First-principles data

formula  symmetry  case  functional  remark  top optical phonon [cm-1]  experiment
BaPdCuGa  R3m  -  DFT (r2SCAN)  without LO-TO splitting  202  -
La4Au3Zn  P4/mmm  at 8 GPa  PET-OMat-S (machine-learned potential)  without LO-TO splitting  139  -
AlVO4  Cmcm  -  DFT (PBEsol)  without LO-TO splitting  973  -
SrN3I  P2_1/m  -  r2SCAN+D3(BJ)  without LO-TO splitting  2143  -
Rb2CrBr4  I4/mmm  -  PET-OMat-S (machine-learned potential)  without LO-TO splitting  199  -
In4AlP5  I-4m2  -  DFT (PBEsol)  without LO-TO splitting  406  -
La2WN4  Fddd  -  PET-MAD-S 1.6+D3(BJ) (machine-learned potential)  without LO-TO splitting  879  -
SrNi3  R-3m  -  DFT (PBEsol)  without LO-TO splitting  290  -
BaZnGa  P6_3/mmc  -  HSEsol  without LO-TO splitting  183  -
NiPt5Cu4Ga2  C2/m  at 4 GPa  DFT (PBEsol)  without LO-TO splitting  253  -
Rh6CuNiAl4  I4/mmm  -  PET-OMat-S (machine-learned potential)  without LO-TO splitting  355  -
TaTi3C2N2  P3m1  -  DFT (PBEsol)  without LO-TO splitting  649  -
In4GeSb2Te  I-42m  -  DFT (r2SCAN)  without LO-TO splitting  228  -
Pb4SSe2Te  P2/m  -  DFT (r2SCAN)  without LO-TO splitting  164  -
MoSi2-type Au2Al  -  under biaxial strain of +3% in the (110) plane  PET-OMAD-S (machine-learned potential)  without LO-TO splitting  250  -
WCuAl4  P4/mmm  -  DFT (PBEsol)  without LO-TO splitting  335  -
3R-MoS2  R3m  -  rVV10  without LO-TO splitting  440  MoS2 (P63/mmc): highest zone-centre phonon 470 cm⁻¹ (300 K, infrared reflectivity)
Li2NaNbSe4  I-42m  -  DFT (PBEsol)  doubtful: the cells may differ in a second way, such as a distortion that only some of them made, so their differences needn't come from the stated change; without LO-TO splitting  322  -
KAgTe  P-6m2  -  PET-MAD-S 1.6 (machine-learned potential)  without LO-TO splitting  141  -
MgHfSb  P4/nmm  -  DFT (PBEsol)  without LO-TO splitting  253  -
AgAl5  P2/m  -  EAM (force field)  without LO-TO splitting  284  -
Li2SnS3  Imm2  -  DFT (PBEsol)  without LO-TO splitting  395  -
SO2  Aea2  -  PET-OMAD-S+D3(BJ) (machine-learned potential)  without LO-TO splitting  1277  highest zone-centre phonon 1322 cm⁻¹ (infrared absorption)
Fe5Ni  P4/mmm  ε = +3% along [001], all other strain components zero  DFT (PBEsol)  not the ground state; without LO-TO splitting  304  -
BaSrPdAg  Amm2  under biaxial strain of +1% in the (001) plane  hybrid DFT (HSE06)  without LO-TO splitting  120  -
cubic diamond (C)  -  [001], [110] shear strain component = +1.12%  DFT (LDA)  without LO-TO splitting  1338  unstrained C (diamond, Fd-3m): highest zone-centre phonon 1332 cm⁻¹ (single crystal, Raman)
β-Mg2Si  -  +2% equibiaxial strain in (111), other strain components zero  SevenNet-0+D3(BJ) (machine-learned potential)  without LO-TO splitting  240  unstrained Mg2Si (Fm-3m): highest zone-centre phonon 267 cm⁻¹ (at 300 K)
NaTbO2  I4_1/amd  under biaxial strain of +1% in the (001) plane  DFT (r2SCAN)  without LO-TO splitting  418  -
MgHg3SeTe3  R3m  -  DFT (PBEsol)  without LO-TO splitting  254  -
AuAs  P2_1/m  -  DFT (PBEsol)  without LO-TO splitting  172  -
La3Bi2Se  Immm  -  PET-OMAD-S (machine-learned potential)  without LO-TO splitting  154  -
LuPtSi  Pnma  -  DFT (PBEsol)  without LO-TO splitting  355  -